Simulation summary

crystal & symmetry & system & expt. & theory & remark & result \\
\hline
CdHgSTe & P3m1 & -1% biaxial strain in the (0001) plane & - & PW91 & - & minimum optical phonon frequency ω_min at the Γ point (imaginary modes negative) 21.91 cm^-1 \\
Li3O12Te4V & P1, No. 1 & - & - & hybrid DFT (HSE06) & - & computed smallest direct gap 3.045 eV \\
InN2Sc & P4/mmm, No. 123 & +3.6% uniaxial strain along [110] & - & DFT-PBE & - & atomic volume 12.4 Å^3/atom \\
cubic Ba2BiO6Ta & Fm-3m, No. 225 & +1.6% biaxial strain in the (001) plane & Ba2BiO6Ta (R-3): band gap 3.2 eV (film, 40 nm, optical absorption) & optB88-vdW & - & computed bandgap 2.74 eV \\
SnGe5N8 & R-3m & - & - & DFT (r2SCAN) & - & a 5.903 angstrom; c 14.60 angstrom; crystallographic density Dx 6.715 g/cm³; mean NN distance 1.944 angstrom \\
Ag2CdPb & Fm-3m & - & - & DFT-PBEsol & - & atomic volume 20.8 Å^3/atom \\
super-tetragonal BiFeO3 & - & -1.6% biaxial strain in the (001) plane & unstrained BiFeO3 (R3c): density 8.38 g/cm³ (bulk) & rev-vdW-DF2 & - & a 3.655 angstrom; c 4.842 angstrom; crystallographic density Dx 8.030 g/cm³; mean NN distance 1.991 angstrom; smallest first-neighbour distance of iron 1.863 angstrom; longest Fe bond length in the first coordination shell 1.953 angstrom \\
BaOPbS & R3m, No. 160 & +2% uniaxial strain along [0001] & - & DFT-PBE & doubtful & hole eff. mass (directional harmonic avg.) 1.123 m0 \\
anti-Th3P4-type Bi3La4 & - & - & - & PET-OMat-S (machine-learned potential) & - & formation energy -0.91 eV atom⁻¹ \\
ReSSe & R3m, No. 160 & - & - & optB88-vdW & - & formation energy -0.27 eV atom⁻¹ \\
O8Si3Ti & C2/m, No. 12 & on the lattice of GeSi3O8 & - & GLLB-SC & - & electron band mass 2.57 m0 \\
Mn2P2S3Se3 & Cm, No. 8 & - & - & PBE0 & doubtful: the step to a band edge, which was taken from another method's bands, may not hold here & computed bandgap 3.01 eV \\
Hf3N2O3 & Cmcm, No. 63 & +1.5% uniaxial strain along [001] & - & DFT (r2SCAN) & - & hole eff. mass (directional harmonic avg.) 0.968 m0; ΔE vs. the undeformed cell 2.559 meV/atom; uniaxial normal stress (compression negative) 4.094 GPa \\
O5S5Sb4 & P-1, No. 2 & - & - & MACE-MPA-0 (machine-learned potential) & - & atomic volume 22.8 Å^3/atom \\
LaNaO6Pb2 & P4/mmm, No. 123 & - & - & MACE-MPA-0 (machine-learned potential) & - & minimum optical phonon frequency ω_min at the Γ point (imaginary modes negative) -123.8 cm^-1 \\
Ge2Se3Sn4Te3 & P3m1, No. 156 & +4.5% shear strain between [0001] and [11-20] & - & DFT (LDA) & doubtful: the gap is so narrow that the bands may be crossed or inverted & computed smallest direct gap 0.187 eV \\
Co2SiV & Fm-3m, No. 225 & - & - & DFT-PBE & - & formation energy -0.43 eV atom⁻¹ \\
In2Ga3AlN6 & P3m1 & - & - & SevenNet-l3i5 (machine-learned potential) & - & G_VRH 71.47 GPa; aggregate Young's modulus Y (VRH) 185.5 GPa; second-order elastic constant C11 269.8 GPa; second-order elastic constant C12 101.5 GPa; second-order elastic constant C13 79.56 GPa; second-order elastic constant C33 314.6 GPa \\
Al2CaSi2 & P-3m1, No. 164 & - & - & DFT-PBE & - & minimum optical phonon frequency ω_min at the Γ point (imaginary modes negative) 118.4 cm^-1 \\
SSn & Cmce, No. 64 & - & SSn (orthorhombic, Pnma): electron mass 0.45 m_e (density-of-states) & DFT (LDA) & - & electron band mass 0.16 m0 \\
GeSiC2 & P3m1 & +2% biaxial strain in the (0001) plane & - & GW (G₀W₀@PBEsol) & - & computed bandgap 2.47 eV \\
Ba2O6TiZr & P4/mmm, No. 123 & +2% uniaxial strain along [001] & - & DFT-PBEsol & doubtful & hole eff. mass (directional harmonic avg.) 1.379 m0 \\
L10 FeNi & - & -3% uniaxial strain along [110] & unstrained Fe0.5Ni0.5 (alloy, Fm-3m): saturation moment per atom 1.65 μB (magnetisation) & DFT-PBE & - & magnetic moment per atom 1.56 Bohr magnetons per atom \\
CaCo5HfNi5 & Cmm2, No. 35 & -3.6% uniaxial strain along [010] & - & DFT (LDA) & - & magnetic moment per atom 0.61 Bohr magnetons per atom \\
AlInO3 & R3m, No. 160 & - & - & GW (G₀W₀@PBE) & - & computed bandgap 3.67 eV \\
Ga6Ir6Mg & P6/mmm, No. 191 & at 4 GPa & - & DFT-PBEsol & - & a 5.363 angstrom; c 8.000 angstrom; crystallographic density Dx 13.30 g/cm³; mean NN distance 2.532 angstrom; smallest first-neighbour distance of iridium 2.512 angstrom; longest Ir bond length in the first coordination shell 2.792 angstrom \\
GeMn3O8Sn3 & P1, No. 1 & - & - & PBE+U & - & a 7.195 angstrom; unit cell dimension b 7.233 angstrom; c 12.80 angstrom \\
NbO5V & Cm, No. 8 & +6.75% shear strain between [010] and [100] & - & hybrid DFT (HSE06) & - & computed bandgap 3.11 eV \\
Hg3S8Zn5 & P3m1, No. 156 & +3% biaxial strain in the (0001) plane, other dimensions held & - & DFT-PBE & - & mean NN distance 2.429 angstrom; smallest first-neighbour distance of mercury 2.585 angstrom; longest Hg bond length in the first coordination shell 2.595 angstrom \\
GeSi5N8 & I-4 & -0.75% uniaxial strain along [110] & - & GFN1-xTB (tight binding) & doubtful & hole eff. mass (directional harmonic avg.) 2.230 m0 \\
O4Pb3Zn & P4mm, No. 99 & - & - & PBE+D3(BJ) & - & a 4.018 angstrom; c 9.101 angstrom; crystallographic density Dx 8.487 g/cm³; mean NN distance 2.226 angstrom; smallest first-neighbour distance of oxygen 2.041 angstrom; longest O bond length in the first coordination shell 2.355 angstrom \\
VSe2 & - & sheet & - & DFT (LDA) & - & magnetic moment per atom 0.10 Bohr magnetons per atom \\